Task: estimate the r2SCAN+U result for Ni2Fe3F10 (C2/m).
Answer: ΔE$_f$ -2.43 eV/atom

Task: estimate the r2SCAN+U result for monoclinic CrReO$_4$ (C2/m).
Answer: ΔE$_f$ -2.05 eV/atom

Q: What does r2SCAN give for cubic Os$_2$TaGa (Fm$\bar{3}$m)?
A: The ΔE$_f$ is -0.39 eV/atom.

Task: estimate the r2SCAN+U result for triclinic HgCdCoWO$_6$ (P1).
Answer: ΔE$_f$ -1.39 eV/atom

Q: What does r2SCAN give for monoclinic K2PdI2Br4 (Cm)?
A: The ΔE$_f$ is -1.03 eV/atom.

Task: estimate the r2SCAN result for cubic NiBeP (F$\bar{4}$3m).
Answer: ΔE$_f$ -0.44 eV/atom

Q: What does r2SCAN give for cubic MgAuGa (F$\bar{4}$3m)?
A: The ΔE$_f$ is -0.43 eV/atom.

Q: What does r2SCAN give for cubic PtBeSi (F$\bar{4}$3m)?
A: The ΔE$_f$ is -0.51 eV/atom.

Task: estimate the r2SCAN+rVV10 result for monoclinic BaCuTe$_2$ (P2$_1$/c).
Answer: ΔE$_f$ -1.02 eV/atom

Task: estimate the r2SCAN result for monoclinic Na$_2$TiO$_3$ (C2/c).
Answer: ΔE$_f$ -2.55 eV/atom
Measurements on Na2TiO3 (phase not stated) find a formation enthalpy of -380 kcal/mol, or -2.746 eV/atom (298 K).

Q: What does r2SCAN give for Na3MgNbO5 (P2/c)?
A: The ΔE$_f$ is -2.52 eV/atom.

Task: estimate the r2SCAN+U+rVV10 result for monoclinic Bi$_2$MnGaO$_6$ (C2/c).
Answer: ΔE$_f$ -1.71 eV/atom

Task: estimate the r2SCAN+rVV10 result for anti-bixbyite Be$_3$N$_2$.
Answer: ΔE$_f$ -1.26 eV/atom
When it is measured, the formation enthalpy is -589.5 kJ/mol (298 K, Kubaschewski thermochemical tables).

Q: What does r2SCAN+U give for orthorhombic PbMn$_2$O$_4$ (Ama2)?
A: The ΔE$_f$ is -1.76 eV/atom.

Q: What does r2SCAN give for orthorhombic K$_2$PtSb$_2$ (Cmmm)?
A: The ΔE$_f$ is -0.55 eV/atom.

Q: What does r2SCAN give for tetragonal LiTa$_4$C$_5$ (I4/m)?
A: The ΔE$_f$ is -0.48 eV/atom.